DFT results

## Lu4Sb2BiAs (space group R3m), R3m order with 20% unlike pairs
DFT-r2SCAN results
mean atomic volume: 27.0 A^3/atom

## Hg7S2Te5 (space group #160)
BEEF-vdW results
calculated E_gap: 0.00 eV

## V6ON5 (space group #139), lattice fixed to that of Nb6ON5
PBEsol+DMFT results
maximum long-time d-shell magnetic moment in the paramagnetic phase: 0.530 μB
instantaneous d-shell moment (maximum over sites): 1.880 μB
quasi-particle mass in units of the bare band mass: 1.584

## KYFeCl6 (space group #149)
PBEsol+SOC results
net spin moment: 0.44 μ_B/atom

## TlPrS2 (space group #166)
DFT-HSE06 results
net spin moment: 0.50 μ_B/atom

## C3H9In (space group #86), external pressure of 1.5 GPa
vdW-DF-cx results
remark: doubtful
mh* (harmonic average over directions): 1.536 m₀

## YRu2Zn3 (space group #191)
r²SCAN+rVV10 results
mean atomic volume: 16.2 A^3/atom

## InAl3As2Bi2 (space group P3m1)
WC results
remark: doubtful: it includes the strain energy of another functional's geometry
heat of formation: -0.07 eV/atom

## MgHg3S2Se2 (space group #160)
PBE0 results
calculated minimum direct band gap: 1.096 eV

## ScAg2O4 (space group #88), uniaxial [001] strain of -1.5%
PET-MAD-S 1.6 (machine-learned potential) results
strain energy: 1.667 meV/atom
uniaxial tensile stress (negative in compression): -3.209 GPa

## NiCu5Sn2 (space group #25)
mBEEF results
remark: doubtful: it includes the strain energy of another functional's geometry
heat of formation: -0.06 eV/atom

## VF3Cl (space group #221)
DFT-PBEsol results
largest on-site spin moment: 1.676 μB

## VMo2O8 (space group #164)
DFT-PBEsol results
near-Fermi-level density of states (DOS, window half-width ≈ 0.4 eV): 0.274 states/eV per atom
spin polarization P close to the Fermi level: 70.34 %
largest on-site spin moment: 0.796 μB

## In6S7 (space group P21/m), -2.25% biaxial strain in the (010) plane
PBE0 results
remark: doubtful
calculated minimum direct band gap: 1.229 eV
experiment: unstrained In6S7 (P21/m): band gap 0.64 eV (single crystal, electrical conductivity and Hall coefficient against temperature)

## Ni3Ag5 (space group Cmmm), no spin
MS-PBEl results
remark: doubtful: it includes the strain energy of another functional's geometry
relative energy E_rel (FM-initialized state taken as zero): 23.91 meV per Ni atom

## BaTiAs2O8 (space group #147)
DFT-r2SCAN results
remark: doubtful
average electron effective mass: 2.50 m₀

## Cd3SnSe3Te (space group #38)
DFT-PBEsol results
Debye temperature from elastic wave velocities: 228.8 K

## TiCo7 (space group P-6m2)
r²SCAN+rVV10 results
remark: doubtful
net spin moment: 1.22 μ_B/atom

## CdPbTeO6 (space group #149)
DFT-PBEsol results
heat of formation: -0.97 eV/atom

## EuNiPb3 (space group I4mm)
PET-OMat-S (machine-learned potential) results
lowest optical-branch frequency at the BZ center (negative for an imaginary mode): 40.40 cm^-1

## TiMo4 (space group #12), +2% (010) biaxial strain
DFT-PBEsol results
near-Fermi-level density of states (DOS, window half-width ≈ 0.2 eV): 0.616 states/eV per atom
strain energy: 12.76 meV/atom
mean in-plane stress σ∥ (positive = tensile): 6.754 GPa

## TiRhCoPb (space group #216)
HISS results
remark: not the ground state
lowest optical-branch frequency at the BZ center (negative for an imaginary mode): 167.1 cm^-1

## cubic NaTaO3 (space group #221)
DFT (LDA) results
VRH shear modulus G: 119.1 GPa
E_VRH: 302.5 GPa
elastic stiffness coefficient c11: 506.0 GPa
elastic stiffness coefficient c12: 76.41 GPa
elastic stiffness coefficient c44: 78.43 GPa

## LaScH2ClI3 (space group P3m1)
DFT (LDA) results
remark: doubtful: it includes the strain energy of another functional's geometry
heat of formation: -1.54 eV/atom